TlScS2 (P63/mmc)
functional: DFT-HSE06
calculated least direct gap: 2.69 eV
calculated band gap with spin-orbit coupling: 1.27 eV
observed: band gap = 1.51 eV (optical)